DFT results

r²SCAN gives Fe2Na2OSe2 in #139 a high-frequency edge of the phonon DOS of 476 1/cm, an average phonon frequency ⟨ω⟩ of 178 1/cm, an equivalent Debye temperature for the first phonon frequency moment of 342 K, a max. phononic bandgap width of 57 1/cm, a phonon zero-point energy EZP of 33.2 meV per atom and a constant-volume specific heat capacity at 298 K of 0.489 kJ/(kg K). Experimentally, it has a Debye temperature of 277 K (polycrystal, calorimetric, T^3 term of low-temperature heat capacity). r²SCAN predicts that gamma-eucryptite (LiAlSiO4) in Pc has a high-frequency edge of the phonon DOS of 1146 1/cm, an ωLO,max at Γ of 1146 1/cm, an average phonon frequency ⟨ω⟩ of 507 1/cm, an equivalent Debye temperature for the first phonon frequency moment of 973 K, a max. phononic bandgap width of 120 1/cm and a phonon zero-point energy EZP of 94.3 meV per atom.